Task: estimate the r²SCAN+rVV10 result for PdHgCs2Br6 [I4/mmm].
Answer: calculated band gap 0.91 eV

Task: estimate the r2SCAN result for AgIrS2 [P21/m].
Answer: calculated band gap 1.06 eV

Q: What does HSE06 give for IrPSe [P213]?
A: The calculated band gap is 2.26 eV.

Q: What does HSE06 give for Ba4O3H2 [Cmce]?
A: The calculated band gap is 3.91 eV.

Q: What does HSE06 give for Ga7InN8 [F-43m]?
A: The calculated band gap is 2.49 eV.

Task: estimate the r2SCAN result for Ir5Mo [Cmmm].
Answer: calculated band gap 0.00 eV

Q: What does HSE06 give for Ge2TeSe [R-3m]?
A: The calculated band gap is 0.52 eV.

Q: What does HSE06 give for SrN2O6 [Pa-3]?
A: The calculated band gap is 5.88 eV.

Q: What does an optimally tuned hybrid with spin-orbit coupling give for GaCdCuS3 [Cm]?
A: The calculated band gap is 1.67 eV.

Task: estimate the r²SCAN+rVV10 result for BiHoS3 [Pnma] (remark: 4f levels left out).
Answer: calculated band gap 1.93 eV

When Cu2O (Pn-3m) is measured, the band gap is 2.17 eV.
Q: What does an optimally tuned hybrid with spin-orbit coupling give for Cu2O [Pn-3m]?
A: The calculated band gap is 2.12 eV.

Task: estimate the GW (G0W0@r²SCAN) result for wolframite-type TaScO4 (start: r²SCAN).
Answer: calculated band gap 6.37 eV

Q: What does HSE06 give for Hg3TeS2 [C2]?
A: The calculated band gap is 1.38 eV.

In experiments on AgSbO3 (R-3), the optical gap is 2.5 eV (at room temperature, by spectroscopic ellipsometry, on a pressed pellet).
Q: What does HSE06 give for ilmenite-type AgSbO3?
A: The calculated band gap is 1.80 eV.

Q: What does HSE06+D3 give for Pb24O23Se [Amm2]?
A: The calculated band gap is 1.89 eV.

Task: estimate the HSE06 result for In2Ca2O5 [Pnma].
Answer: calculated band gap 2.68 eV